Simulation summary

MgMn6Sn6 (P6/mmm), -1% biaxial strain in the (0001) plane by MACE-MPA-0 (machine-learned potential) => volume per atom 18 A^3/atom
WMo2 (Fmmm), +4.5% uniaxial strain along [001], other dimensions held by GGA-PBEsol => average distance from each atom to its closest neighbor 2.718 Å, shortest Mo–neighbor distance in the first coordination shell 2.718 Å, longest Mo–neighbour distance in the first coordination sphere 2.799 Å
Li2 Nb1 O6 Ta1 (R3), ε_[0001] = -1.5%, uniaxial by HSE06@PBE => calculated bandgap 5.5 eV
GaAlAsSb (P3m1) by GGA-PBE => calculated min. direct gap 0.313 eV
ordered PtGe0.25Si0.75 (Cmc21) by r2SCAN meta-GGA => volume per atom 15 A^3/atom
Co1 F3 Rb1 (Pm-3m) by GGA-PBEsol => volumetric mass density 4.937 g/cm³, average distance from each atom to its closest neighbor 2.207 Å, a-axis length 4.076 Å, Co-site bond length averaged over the 6 nearest neighbours 2.038 Å; vs observed: density 4.76 g/cm³ (perovskite), a = 4.127 Å (cubic perovskite)
siderite (FeCO3) (R-3c), +1.6% biaxial strain in the (0001) plane, other dimensions held by GGA-PBEsol => calculated bandgap 0.0 eV
ordered Si0.5Ge0.25Sn0.25 (P-6m2), (0001) biaxial strain, ε∥ = +2.4%, ε⊥ = 0 by DFT-LDA => density of electronic states g(E) within roughly 0.2 eV on either side of the Fermi level 0.134 states/eV per atom, strain energy per atom 14.37 meV/atom, average in-plane normal stress (+ tensile, − compressive) 3.843 GPa
L12 Fe3Pd, ferromagnetically ordered by GGA-PBEsol => magnetic moment 2.1 μB per atom
HfZrGe2O8 (I-4), +1% biaxial strain in the (100) plane by GGA-PBE => strain energy per atom 2.065 meV/atom, average in-plane normal stress (+ tensile, − compressive) 3.376 GPa
B2 NiAl (Pm-3m) by GGA-PBE => density of electronic states g(E) within roughly 0.2 eV on either side of the Fermi level 0.421 states/eV per atom, average vF 7.318 10⁵ m/s, modulus of rigidity (Hill average) 72.90 GPa, Young's modulus E in the Hill approximation 189.7 GPa, C11 206.2 GPa, C12 135.4 GPa; vs observed: shear modulus 71.5 GPa (B2, 298 K), Young's modulus 188 GPa (B2, polycrystal, 298 K, stoichiometric), C11 212 GPa (B2, single crystal, 298 K), C12 143 GPa (B2, single crystal, 298 K)
wurtz-stannite Li2CdSnS4 by SevenNet-0 (machine-learned potential) => volume per atom 23 A^3/atom; vs observed: volume 22.48 Å³/atom (296 K, diffraction)
Sn3C2Ge (P63mc), -1.5% biaxial strain in the (11-20) plane by GGA-PBEsol => out-of-plane strain ε⊥ for the (11-20) orientation 1.072 %
Ba2 Hf1 O6 Ru1 (P4/mmm), -1.6% biaxial strain parallel to (001) by r2SCAN meta-GGA (remark: not the ground state) => volume per atom 13 A^3/atom
ordered W0.5Mo0.5S2 (P-6m2), +1.2% biaxial strain parallel to (0001) by MACE-MPA-0+D3(BJ) (machine-learned potential) => volume per atom 18 A^3/atom
PbHfO2S (P4/mmm), at 9 GPa by DFT-LDA => calculated bandgap 1.1 eV
Ti1 W1 (Cmmm), +3% [010] uniaxial strain, lateral dimensions fixed by r2SCAN meta-GGA => calculated bandgap 0.0 eV
K5RbS6 (Amm2), -4.5% biaxial strain in the (100) plane by GGA-PBE => calculated bandgap 1.4 eV
Mo1 Pt1 Si3 W1 (Amm2) by GGA-PBEsol => density of electronic states g(E) within roughly 0.2 eV on either side of the Fermi level 0.693 states/eV per atom
Pd1 Pt1 Si2 (Pmn21) by r2SCAN meta-GGA => longest Pd–neighbour distance in the first coordination sphere 2.924 Å
Ga1 Sn1 Zr6 (P-6m2), using the Ti6GaSn cell parameters by GGA-PBE => average distance from each atom to its closest neighbor 2.857 Å, Zr-site bond length averaged over the 12 nearest neighbours 2.901 Å
Ge1 Pt1 (F-43m) by CHGNet 0.3.0 (machine-learned potential) => volume per atom 22 A^3/atom; vs observed: Ge1 Pt1 (Pnma): volume 16.14 Å³/atom (diffraction)
Re1 S4 Zr1 (P-6m2) by vdW-DF (remark: doubtful) => magnetic moment 0.0 μB per atom
C1 Ge2 Si3 (P3m1), -1.5% biaxial strain parallel to (0001) by GFN1-xTB (tight binding) => volume per atom 18 A^3/atom
Pd3Bi2AlI2 (I-4m2), at 4.5 GPa by rev-vdW-DF2 => density of electronic states g(E) within roughly 0.2 eV on either side of the Fermi level 0.330 states/eV per atom
ordered GeSe0.5Te0.5 (P4/mmm), under 1 GPa by LAK => volume per atom 26 A^3/atom
ordered ZnS0.5Se0.5 (P-4m2), -2.4% biaxial strain parallel to (001) by SevenNet-0+D3(BJ) (machine-learned potential) => volume per atom 21 A^3/atom
ordered Sn0.5Ge0.5S (Pmn21) by DFT-LDA => softest optical mode frequency at q = 0 (negative if unstable) 49.16 cm⁻¹
Ag1 Cu2 Sn1 (F-43m) by GGA-PBEsol => a-axis length 6.275 Å, volumetric mass density 9.507 g/cm³, average distance from each atom to its closest neighbor 2.717 Å
O2 Sn1 (P3221) by PBE+D3 (remark: doubtful: it includes the strain energy of another functional's geometry) => enthalpy of formation -1.4 eV per atom; vs observed: O2 Sn1 (rutile, P42/mnm): formation enthalpy -138.8 kcal/mol
Hf3TiS8 (P-3m1) by r²SCAN+rVV10 (remark: doubtful) => electron effective mass m* 1.15 m_0
Ba1 Be1 Te2 (R-3m) by MACE-MPA-0 (machine-learned potential) (remark: without LO-TO splitting) => top zone-centre optical mode 204 cm⁻¹